Compound & Space group & Case & Method & Remark & Result & measured \\
\hline
Ta2O5 & Cmmm & - & LDA & - & V/N 13.4 Å³/atom & Ta2O5 (Pmmm): volume 12.73 Å³/atom (diffraction) \\
ordered In$_{0.5}$Al$_{0.5}$N & P3m1 & +2% biaxial strain parallel to (11$\bar{2}$0) & PBEsol & - & strain energy per atom 9.990 meV/atom; direction-averaged in-plane stress σ$_{ip}$ (positive for tension) 6.220 GPa & - \\
Cu$_2$CoSnTe$_4$ & C2 & - & PET-OMat-S (machine-learned potential) & - & VRH shear modulus G 16.03 GPa; aggregate Young's modulus Y (VRH) 42.70 GPa; Γ-point frequency of the computational cell's topmost phonon branch 209.2 cm⁻¹; polycrystalline Poisson's ratio ν (Hill average) 0.332; longitudinal sound speed in the polycrystalline material 3.261 km/s; polycrystalline transverse sound velocity 1.635 km/s & - \\
Ni3Ag3Al2 & R3m & at 20 GPa & PET-OMat-S (machine-learned potential) & - & V/N 12.6 Å³/atom & - \\
ordered Cs$_{0.5}$Li$_{0.5}$CuCl$_3$ & I$\bar{4}$m2 & external pressure of 1.5 GPa & PBEsol & - & a 6.671 Å; unit cell dimension c 9.674 Å; density ρ 3.700 g/cm^3; average distance from each atom to its closest neighbor 2.474 Å; average Cu-site bond length (first coordination sphere) 2.259 Å & - \\
CoPtNi$_2$Si$_4$ & Pm & +2.4% biaxial strain parallel to (001) & PBEsol & - & electronic DOS in a window of about ±0.2 eV centered on the Fermi energy 0.290 states/eV per atom; strain energy per atom 13.89 meV/atom; direction-averaged in-plane stress σ$_{ip}$ (positive for tension) 7.044 GPa & - \\
ordered Ge$_{0.25}$Si$_{0.75}$O$_2$ & C2/m & external pressure of 4 GPa & PET-MAD-S 1.6 (machine-learned potential) & - & V/N 8.0 Å³/atom & - \\
Y$_5$InN$_6$ & P2/m & - & PBE & doubtful: it includes the strain energy of another functional's geometry & ΔH$_f$ -1.38 eV atom⁻¹ & - \\